half-Heusler YNiSb, under 1.5 GPa | PBEsol (remark: without LO-TO splitting) | top optical phonon 208 cm-1
HfZrCSi in P4/mmm | PET-OMat-S (machine-learned potential) (remark: without LO-TO splitting) | top optical phonon 446 cm-1
CsCl-type ruthenium aluminide, biaxially strained by +0.8% in the (001) plane | SevenNet-0 (machine-learned potential) (remark: without LO-TO splitting) | top optical phonon 182 cm-1
AlBPSb in P3m1, at 6 GPa | PBEsol (remark: without LO-TO splitting) | top optical phonon 704 cm-1
magnesium aluminate spinel, under 1.5 GPa | PBEsol (remark: without LO-TO splitting) | top optical phonon 753 cm-1; vs measured: MgAl2O4 (cubic spinel, Fd-3m) at ambient pressure: highest zone-centre phonon = 768 cm⁻¹ (single crystal, confocal Raman)
ZrVC2 in P4/mmm | SevenNet-l3i5 (machine-learned potential) (remark: without LO-TO splitting) | top optical phonon 619 cm-1
Ti<sub>2</sub>WAl<sub>5</sub> intermetallic in P4/mmm | EAM (force field) (remark: without LO-TO splitting) | top optical phonon 290 cm-1
barium palladium phosphide (BaPd<sub>2</sub>P<sub>2</sub>) in I4/mmm | PET-OMAD-S (machine-learned potential) (remark: without LO-TO splitting) | top optical phonon 288 cm-1